{"formula": "IrCo₅", "sg": "Cmmm, no. 65", "case": "uniaxially strained by -1% along [100]", "xc": "PBEsol", "a-axis lattice constant [Å]": 3.511, "cell length b [Å]": 10.56, "unit cell dimension c [Å]": 3.564, "crystallographic density Dx [g cm⁻³]": 12.24, "average nearest-neighbour interatomic distance [Å]": 2.449, "shortest Co nearest-neighbour distance [Å]": 2.420}
{"formula": "GeSi₂O₆", "sg": "C2, no. 5", "case": "uniaxially strained by -1% along [001]", "xc": "rigid-ion Morse (force field)", "energy difference ΔE with respect to the unstrained lattice [meV per atom]": 0.319, "uniaxial stress (tension positive) [GPa]": -0.753}
{"formula": "polar orthorhombic HfO₂", "sg": "Pca2₁, no. 29", "xc": "LDA", "remark": "doubtful: it includes the strain energy of another functional's geometry", "relative energy E_rel (reference: P21/c structure) [meV per atom]": 11.21}
{"formula": "Li₂VO₃", "sg": "Cc, no. 9", "case": "ferromagnetic configuration", "xc": "PBE", "volume [A^3/atom]": 8.5}
{"formula": "ScBPAs", "sg": "R3m, no. 160", "xc": "MACE-MPA-0 (machine-learned potential)", "formation energy [eV/atom]": -0.27}
{"formula": "Pb₂ZrTiO₆", "sg": "Pmm2, no. 25", "xc": "PBE", "remark": "doubtful", "average electron effective mass [mₑ]": 1.00}
{"formula": "TaNb₃N₄", "sg": "Pmm2, no. 25", "xc": "r2SCAN", "volume [A^3/atom]": 10.9}
{"formula": "Cr3Mn3Zn2C2", "sg": "P4mm", "xc": "MACE-MPA-0 (machine-learned potential)", "compression modulus [GPa]": 149}
{"formula": "AlVC₂", "sg": "R3m, no. 160", "xc": "LAK", "calculated minimum direct energy gap [eV]": 1.753}
{"formula": "ScAlN2", "sg": "P-6m2", "xc": "MACE-MPA-0 (machine-learned potential)", "formation energy [eV/atom]": -1.47}
{"formula": "Mg₃ZnO₄", "sg": "Cmmm, no. 65", "xc": "LDA", "calculated minimum direct energy gap [eV]": 3.395}
{"formula": "MgLa₂BiO₆", "sg": "R-3, no. 148", "xc": "r2SCAN", "DOS within ~0.2 eV of EF [states/eV per atom]": 0.434}
{"formula": "Mg₂TiSiO₆", "sg": "R3, no. 146", "xc": "SevenNet-0 (machine-learned potential)", "remark": "without LO-TO splitting", "highest Γ-point phonon frequency [cm-1]": 715}
{"formula": "TaNbB₂", "sg": "R-3m, no. 166", "xc": "PBE", "softest optical mode frequency at q = 0 (negative if unstable) [cm-1]": 183.3}
{"formula": "zinc-blende CdS", "sg": "F-43m", "xc": "HSE06", "calculated energy gap [eV]": 2.08, "measured": "band gap 2.4 eV (sphalerite)"}
{"formula": "Ca3MnNb2O9", "sg": "P-3m1", "xc": "PBE+U", "largest local magnetic moment (spin contribution) [μ_B]": 4.560}
{"formula": "ZrCo6Ge3Si3", "sg": "P-6m2", "case": "-1% biaxial strain in the (0001) plane", "xc": "PBEsol", "strain perpendicular to the (0001) plane [%]": 0.528}
{"formula": "W6PdZn", "sg": "P4/mmm", "case": "-2.4% uniaxial strain along [110], other dimensions held", "xc": "PBE", "average nearest-neighbour interatomic distance [Å]": 2.763, "shortest Zn nearest-neighbour distance [Å]": 2.758, "longest Zn–neighbour distance in the first coordination sphere [Å]": 2.848}
{"formula": "Na₁₂Au₂CuAgO₈", "sg": "Amm2, no. 38", "case": "(001)-plane biaxial strain: -3%, cell clamped out of plane", "xc": "PBE", "remark": "doubtful", "direction-averaged hole mass mh (harmonic mean) [mₑ]": 9.269}
{"formula": "ZrSSe", "sg": "C2/m, no. 12", "xc": "LDA", "calculated minimum direct energy gap [eV]": 0.367}
{"formula": "Tl2BrI", "sg": "P4/mmm", "xc": "PBEsol", "crystallographic density Dx [g cm⁻³]": 6.662, "average nearest-neighbour interatomic distance [Å]": 3.369, "a-axis lattice constant [Å]": 4.764, "unit cell dimension c [Å]": 6.760, "average nearest-neighbor distance at the 6-coordinate Tl site [Å]": 3.373}
{"formula": "double perovskite LiLa₂RuO₆", "xc": "PBE+rVV10L", "magnetic moment [μB/atom]": 0.30}
{"formula": "Pt₂CuZn", "sg": "Fm-3m, no. 225", "xc": "PET-MAD-S 1.6 (machine-learned potential)", "formation energy [eV/atom]": -0.42}
{"formula": "SrCaRu₂O₆", "sg": "Amm2, no. 38", "case": "uniaxially strained by +0.8% along [001]", "xc": "PBEsol", "remark": "doubtful: the k-mesh, or the interpolation on it, may be too coarse", "DOS within ~0.2 eV of EF [states/eV per atom]": 0.688, "near-EF spin polarization [%]": 0.82, "largest local magnetic moment (spin contribution) [μ_B]": 0.097}
{"formula": "PbSiSe₃", "sg": "R3m, no. 160", "case": "-0.8% isotropic strain within the (0001) plane", "xc": "LDA", "DOS within ~0.2 eV of EF [states/eV per atom]": 0.208}
{"formula": "hexagonal GaS", "xc": "PBE+D3(BJ)", "total (electronic + ionic) dielectric constant": 8.9, "measured": "static permittivity 8.63 (average over crystal directions)"}
{"formula": "CdZnSSe", "sg": "P3m1, no. 156", "case": "4 GPa", "xc": "r2SCAN", "calculated energy gap [eV]": 1.24, "measured": "Cd0.5Zn0.5S0.5Se0.5 (wurtzite, P63mc): band gap 2.43 eV (film, 300 K, optical transmission)"}
{"formula": "Zr3Ti3C2N4", "sg": "Cm", "xc": "PET-MAD-S 1.6 (machine-learned potential)", "compression modulus [GPa]": 233}
{"formula": "NiCd₄", "sg": "I4/mmm, no. 139", "xc": "PBEsol", "formation energy [eV/atom]": 0.15}
{"formula": "β-K₂Hg₃Ge₂S₈", "xc": "PET-OMat-S (machine-learned potential)", "formation energy [eV/atom]": -0.54}
{"formula": "SnSi₃Ge₄", "sg": "P-43m, no. 215", "case": "-2% isotropic strain within the (001) plane", "xc": "PBEsol", "softest optical mode frequency at q = 0 (negative if unstable) [cm-1]": 58.00}
{"formula": "In2GaAs3", "sg": "P63mc", "xc": "PBE0", "remark": "doubtful: it includes the strain energy of another functional's geometry", "energy relative to the P3m1 ordering with 33% unlike pairs [meV per atom]": 0.111}